compound, space group, method, remark, result, measured
Sr2SH2, P-3m1, HSE06+BSE, -, binding energy Eb of the lowest-energy direct exciton 0.676 eV; lowest bright exciton energy 3.349 eV; n(589 nm) with excitonic effects 2.264, -
rutile CrO2, -, SOGGA, not the ground state, atomic volume 9 Å^3/atom, volume 9.50 Å³/atom (diffraction)
Ga2AlSbAs2, C222, PET-MAD-S 1.6 (machine-learned potential), -, Debye temperature ΘD from the average sound velocity 244.6 K, -
Cd3PCl3, Pm, HSE06, -, electron effective mass m* 0.26 mₑ, -